Simulation summary

Formula & Space group & Case & Theory & Remark & Result & measured \\
\hline
tetragonal zinc indium tin arsenide (ZnIn2SnAs4) & I-42m, no. 121 & - & DFT-r2SCAN & - & lattice constant a 5.984 Å; c-axis lattice parameter 12.01 Å; density 5.510 g/cm3; mean NN distance 2.538 Å & - \\
LaTaO4 & Cmc21 & -3.6% biaxial strain in the (010) plane, other dimensions held & DFT-PBEsol & - & static relative permittivity 33.2 & unstrained LaTaO4 (monoclinic P21/c): static permittivity 21.2 (ceramic, 300 K, infrared reflectivity fit) \\
hexagonal GeMo4Sn3 & P-6m2, no. 187 & - & DFT-r2SCAN & - & density 9.324 g/cm3; mean NN distance 2.695 Å; lattice constant a 6.452 Å; c-axis lattice parameter 4.014 Å; mean distance between the molybdenum site and the 4 closest atoms 2.723 Å & - \\
trigonal AsO6SbSn & P312, no. 149 & - & DFT-PBEsol & - & minimum optical phonon frequency ω_min at the Γ point (imaginary modes negative) 73.62 cm^-1 & - \\
L21 Co2ScSn & - & under 5 GPa & DFT-PBEsol & - & net spin moment 0.26 Bohr magnetons per atom & Co2ScSn (Fm-3m) at ambient pressure: saturation moment per atom 0.255 μB (at 4.2 or 5 K) \\
tetragonal barium tin telluride (BaSnTe2) & P4/mmm, no. 123 & - & DFT-PBEsol & - & density 5.722 g/cm3; mean NN distance 3.330 Å; average distance from Sn to its 6 nearest neighbors 3.335 Å; average distance from Ba to its 6 nearest neighbors 3.335 Å & - \\
zinc-blende InSb & F-43m & - & DFT-r2SCAN & - & lattice constant a 6.558 Å; density 5.571 g/cm3; mean NN distance 2.840 Å; average distance from In to its 4 nearest neighbors 2.840 Å & a = 6.479 Å (298 K), density 5.74 g/cm³ (zincblende, solid at the melting point) \\
rhombohedral silver tantalum oxide (Ag7TaO6) & R3, no. 146 & - & optB88-vdW & - & ΔEf -0.87 eV per atom & - \\
rhombohedral potassium lithium arsenide (KLi2As) & R-3m, no. 166 & - & vdW-DF2 & - & minimum optical phonon frequency ω_min at the Γ point (imaginary modes negative) 58.01 cm^-1 & - \\
rhombohedral BaLaO6SrTa & R3, no. 146 & - & DFT-PBEsol & - & mean high-frequency relative permittivity 4.596; mean long-wavelength refractive index 2.144; birefringence Δn (ne − no) -0.032 & - \\
tetragonal digallium pentatelluride (Ga2Te5) & I4/m, no. 87 & - & DFT-PBEsol & - & calculated electronic band gap 0.73 eV & Ga2Te5 (I4/m): smallest direct gap 1.36 eV (film, optical absorption corrected for scattering) \\
YCu2Sn & Fm-3m & - & PET-OMAD-S (machine-learned potential) & - & ΔEf -0.41 eV per atom & - \\
BaRhZn2 & R3m & on the lattice of BaRhCu2 & DFT (LDA) & - & electronic DOS in a window of about ±0.2 eV centered on the Fermi energy 0.451 states/eV per atom; mean carrier speed at the Fermi energy 4.309 10⁵ m/s & - \\
orthorhombic Mo-Cu-Al compound MoCu2Al & Cmmm, no. 65 & - & DFT-r2SCAN & - & electronic DOS in a window of about ±0.4 eV centered on the Fermi energy 0.282 states/eV per atom; highest Γ-point phonon frequency of the simulation cell 373.5 cm^-1 & - \\
trigonal Al2AsIn2P3 & P3m1, no. 156 & - & HISS & - & calculated electronic band gap 1.99 eV & - \\
orthorhombic Al2In3NP4 & Imm2, no. 44 & - & DFT-PBEsol & - & ΔEf -0.36 eV per atom & - \\
trigonal sodium calcium lutetium fluoride (NaCaLuF6) & P3, no. 143 & - & SevenNet-0 (machine-learned potential) & - & bulk modulus K 83 GPa & - \\
monoclinic OS5Sn4 & Cm, no. 8 & - & r2SCAN+rVV10 & doubtful: the cell and its end members may not have kept one structure & Sn2O3–Sn2S3 mixing energy (C2/m endmembers as reference) 51.68 meV/atom & - \\
orthorhombic cadmium silicide (CdSi) & Cmcm, no. 63 & - & DFT-r2SCAN & - & electronic DOS in a window of about ±0.4 eV centered on the Fermi energy 0.306 states/eV per atom & - \\
monoclinic cesium potassium gold phosphide (CsKAuP) & P2_1/m, no. 11 & under 2 GPa & r2SCAN+D4 & without LO-TO splitting & highest-frequency Γ mode without LO–TO splitting 328 cm^-1 & - \\
tetragonal Zr-V-W compound ZrVW2 & P4/mmm, no. 123 & - & optPBE-vdW & - & atomic volume 16.9 Å^3/atom & - \\
trigonal Ir-Zn compound Ir2Zn3 & P-3m1, no. 164 & - & BEEF-vdW & doubtful & electronic DOS in a window of about ±0.2 eV centered on the Fermi energy 0.583 states/eV per atom & - \\
orthorhombic niobium tantalum tungsten silicide (NbTaW2Si2) & Fmm2, no. 42 & - & DFT-PBEsol & - & ΔEf -0.40 eV per atom & - \\
tetragonal AsSnTe2Ti2 & P-4m2, no. 115 & - & rVV10 & - & ΔEf -0.40 eV per atom & - \\
Zn4SSe3 & P3m1 & at 1.5 GPa & mTASK & - & calculated minimum direct energy gap 3.222 eV & - \\
monoclinic Pb-Sn compound Pb7Sn3 & C2/m, no. 12 & biaxial ε∥ = -2%, (001) plane & DFT-HSE06 & doubtful & ΔE vs. the undeformed cell 5.010 meV/atom & - \\
cubic magnesium nickel oxide (Mg3NiO4) & Pm-3m, no. 221 & uniaxially strained by -1.5% along [110] & PBEsol+DMFT & - & largest persistent d-electron local moment in the paramagnet 1.872 Bohr magnetons; max. d-shell μ_inst 1.904 Bohr magnetons & - \\
ZrVPb & I4/mmm & - & DFT-PBEsol & - & bulk modulus K 125 GPa & - \\
hexagonal La-Pt-Ga compound LaPtGa & P6_3/mmc, no. 194 & - & vdW-DF2 & - & electronic DOS in a window of about ±0.2 eV centered on the Fermi energy 0.812 states/eV per atom & - \\
rhombohedral Ti-W-Au compound Ti3W3Au2 & R32, no. 155 & - & DFT-r2SCAN & doubtful & ab-plane electron-phonon resistivity at 300 K 175.3 μΩ·cm; phonon-limited resistivity along the c axis at 300 K 151.7 μΩ·cm; λep 1.229; electron mean free path at 300 K 1.113 nm & - \\
cubic silver zinc germanide (AgZnGe) & F-43m, no. 216 & - & DFT-r2SCAN & without LO-TO splitting & highest-frequency Γ mode without LO–TO splitting 168 cm^-1 & - \\
RbO2Cl & C2/c & - & DFT-PBEsol & - & CBM effective mass 2.36 m₀ & - \\